DFT results

Crystal; Symmetry; Case; experimental value; Functional; Remark; Result
MoTa; C2/m; -; -; WC; -; density of states within about 0.2 eV of the Fermi level 0.652 states/eV per atom
CoYBN; P4/nmm; -; -; HSE06; -; "density of states within about 0.2 eV of the Fermi level 0.115 states/eV per atom; shear modulus (Hill average) 112.2 GPa; Young's modulus (Hill average) 286.3 GPa; elastic constant C11 334.3 GPa; elastic constant C12 140.5 GPa; elastic constant C13 159.4 GPa"
LaAl; I4/mmm; -; -; r2SCAN+rVV10; -; density of states within about 0.2 eV of the Fermi level 0.859 states/eV per atom
TaTiSb; P4/nmm; on the lattice of HfTiSb; -; LDA; -; density of states within about 0.2 eV of the Fermi level 0.737 states/eV per atom
Ru2Lu; Fd-3m; -; -; MS2; -; density of states within about 0.2 eV of the Fermi level 1.014 states/eV per atom
Cd5Rb; P6/mmm; -; -; BEEF-vdW; -; density of states within about 0.2 eV of the Fermi level 0.473 states/eV per atom
WVCN; Pm; -; -; HSE06; -; density of states within about 0.2 eV of the Fermi level 0.067 states/eV per atom
Heusler SnCo2Sc; -; P = 5 GPa; SnCo2Sc (Fm-3m) at ambient pressure: ordered moment = 0.55 μB (for Co, magnetization at 5 K); r²SCAN; -; "density of states within about 0.2 eV of the Fermi level 0.369 states/eV per atom; mean Fermi velocity 4.652 10⁵ m/s; spin polarisation near the Fermi level 45.17 %; largest spin moment on one atom 0.841 μB"
Cd2SeTe; P4/nmm; -; -; MS-PBEl; -; density of states within about 0.2 eV of the Fermi level 0.268 states/eV per atom
YCaC4; Cmmm; -; -; r²SCAN; -; "density of states within about 0.2 eV of the Fermi level 0.147 states/eV per atom; shear modulus (Hill average) 40.88 GPa; Young's modulus (Hill average) 106.7 GPa; Poisson's ratio (Hill average) 0.305; longitudinal speed of sound in a polycrystal 6.588 km/s; transverse speed of sound in a polycrystal 3.489 km/s"
PdCoSi; F-43m; -; -; PBEsol; -; "density of states within about 0.2 eV of the Fermi level 0.613 states/eV per atom; mean Fermi velocity 4.486 10⁵ m/s; shear modulus (Hill average) 66.01 GPa; Young's modulus (Hill average) 178.0 GPa; elastic constant C11 331.2 GPa; elastic constant C12 127.9 GPa"
CuSrPF; P4/nmm; lattice parameters set to SrCuAsF values; -; r²SCAN; -; density of states within about 0.2 eV of the Fermi level 0.344 states/eV per atom
YGaGe2; P4/mmm; -; -; PBEsol; -; "density of states within about 0.2 eV of the Fermi level 0.358 states/eV per atom; shear modulus (Hill average) 37.25 GPa; Young's modulus (Hill average) 96.86 GPa; elastic constant C11 119.8 GPa; elastic constant C12 60.61 GPa; elastic constant C13 64.12 GPa"
ZnMgSr; P4/nmm; -; -; vdW-DF3-opt2; -; density of states within about 0.2 eV of the Fermi level 0.688 states/eV per atom
PbRhIrTi; I-4m2; -; -; PBEsol+SOC; -; "density of states within about 0.2 eV of the Fermi level 0.525 states/eV per atom; mean Fermi velocity 2.374 10⁵ m/s"
AlIn2As3; P-3m1; -; -; LDA; doubtful; density of states within about 0.2 eV of the Fermi level 0.483 states/eV per atom
AuAgTi; I4mm; lattice parameters set to TiPtAu values; -; HSE06; -; "density of states within about 0.2 eV of the Fermi level 0.293 states/eV per atom; spin polarisation near the Fermi level 32.90 %; largest spin moment on one atom 0.606 μB"
MnTiTe4; P-3m1; +0.75% [11-20]/[0001] shear strain; -; rVV10; -; "density of states within about 0.2 eV of the Fermi level 0.628 states/eV per atom; spin polarisation near the Fermi level -13.59 %; largest spin moment on one atom 3.007 μB; energy relative to the unstrained cell 0.068 meV/atom; shear stress 0.104 GPa"
Sn2Ag2AuSb; R-3m; -; -; LDA; -; density of states within about 0.2 eV of the Fermi level 0.511 states/eV per atom
AlMg; P4/mmm; -; -; HSE06; -; "density of states within about 0.2 eV of the Fermi level 0.351 states/eV per atom; mean Fermi velocity 13.01 10⁵ m/s"
AgCd; P4/mmm; -; -; HSE03+SOC; -; "density of states within about 0.2 eV of the Fermi level 0.237 states/eV per atom; mean Fermi velocity 16.43 10⁵ m/s"
GaSb2BAs4; P3m1; -; -; PBEsol; -; density of states within about 0.2 eV of the Fermi level 0.384 states/eV per atom
Sc3CdC; Pm-3m; -; -; HSE06; -; density of states within about 0.2 eV of the Fermi level 0.910 states/eV per atom
Ga2Al2P3Bi; P3m1; -; -; r2SCAN+SOC; -; density of states within about 0.2 eV of the Fermi level 0.122 states/eV per atom